Calculated properties

## Ba2AuP, (110) film, about 8 Å thick (on the ordered crystal's own axes), with Bi for the outermost P
r2SCAN results
valence band maximum below the vacuum level: 3.08 eV

## (1 0 0) NiCo₂ surface [I4/mmm], 4.9 Å slab
r2SCAN results
surface energy: 2.49 J/m²

## Ag₂Zr [I4/mmm], Ta-on-Zr substitution (TaZr), 1/9 substitution
r2SCAN results
substitution energy E_sub: 1.76 eV

## In₄Ca₃Ge₂ [P31m], neutral missing In atom (VIn) (12-fold site), 27-atom supercell, referenced to the pure elements
HSE06 results
remark: doubtful: it includes the strain energy of another functional's geometry
formation enthalpy: 0.29 eV

## Al₂ScYO₆ [Pmn2₁]
r2SCAN+D3(BJ)-ATM results
average volume per atom: 9.7 Å³/atom

## RhSrAs [P6₃/mmc], Y-on-Sr substitution (YSr), 1/8 substitution
r2SCAN results
density of electronic states g(E) within roughly 0.4 eV on either side of the Fermi level: 0.736 states/eV per atom

## Al₃Ga₂N₂P₃ [P1], Si-on-Al substitution (SiAl) (site 2 of 3), 1/9 substitution
PET-MAD-S 1.6+D3(BJ) (machine-learned potential) results
substitution energy E_sub: 0.65 eV

## Ta3W3Mo [R3m]
r2SCAN results
computed band gap: 0.00 eV

## ZnLiNaO₂ [C2/m]
r2SCAN+D3(BJ) results
remark: doubtful
harmonic average of the effective mass of holes over crystal directions: 1.049 mₑ

## AgScCaSrTe₄ [P2/m]
PBEsol results
E_form: -1.15 eV atom⁻¹

## CaRbCl₃ [P4/mbm]
HSE06 results
computed band gap: 6.55 eV

## HfZr2SnSe8 [P-3m1], V substituting for Sn, 1 in 4
rVV10 results
substitution energy E_sub: -0.47 eV

## HgCd₇Se₇Te [P3m1]
PBEsol results
polycrystalline shear modulus in the Voigt-Reuss-Hill approximation: 14.21 GPa
VRH Young's modulus: 38.94 GPa
C11: 69.82 GPa
C12: 43.23 GPa
C13: 35.88 GPa

## Ag₃Pt₃Te₈ [R-3m], neutral interstitial Pt (Ptᵢ), 28-atom supercell, referenced to the pure elements
optB88-vdW results
remark: doubtful: it includes the strain energy of another functional's geometry
formation enthalpy: -0.18 eV

## Y₆As₅Bi [C2/m]
MS-B86bl results
density of electronic states g(E) within roughly 0.4 eV on either side of the Fermi level: 0.115 states/eV per atom

## L12 Ir₃Ta, Bi-on-Ta substitution (BiTa), 1/8 substitution
HSE06 results
density of electronic states g(E) within roughly 0.4 eV on either side of the Fermi level: 0.239 states/eV per atom

## CuAu₃ [P6₃/mmc]
r2SCAN results
average volume per atom: 16.2 Å³/atom
observed: CuAu3 (Pm-3m): volume 15.58 Å³/atom (diffraction)

## chalcopyrite AlCuTe₂, Pb-on-Cu substitution (PbCu), 1/8 substitution
GAM results
computed largest energy gap near the Fermi level: 0.528 eV
computed energy of the lowest unoccupied state relative to the highest occupied state: 0.000 eV
observed: undoped AlCuTe2 (I-42d): band gap 2.06 eV (approximate)

## scheelite-type VYO₄, Ta-on-vanadium substitution (Ta_V), 1/4 substitution
HSE06 results
computed largest energy gap near the Fermi level: 4.591 eV
computed energy of the lowest unoccupied state relative to the highest occupied state: 4.591 eV
observed: undoped VYO4 (I41/amd): band gap 3.5 eV

## SnVTiS₆ [R3], sheet, number of layers: 1
r2SCAN+D3(BJ) results
remark: doubtful
vacuum work function: 5.90 eV

## ZrP₂O₆F₂ [P-3m1], sheet, 3-layer
rVV10 results
valence band maximum below the vacuum level: 8.09 eV

## VTaHfSi₆ [P2], Sc-on-Ta substitution (Sc_Ta), 1/4 substitution
MS-B86bl results
density of electronic states g(E) within roughly 0.4 eV on either side of the Fermi level: 0.308 states/eV per atom

## PbCuF₆ [P-1], Au-on-Cu substitution (AuCu), 1/4 substitution
r2SCAN results
highest spin magnetic moment among all atomic sites: 0.798 μ_B

## Ni3Si4 [C2/m], (010) surface, 7.2 Å film
HSE06 results
density of electronic states g(E) within roughly 0.2 eV on either side of the Fermi level: 0.352 states/eV per atom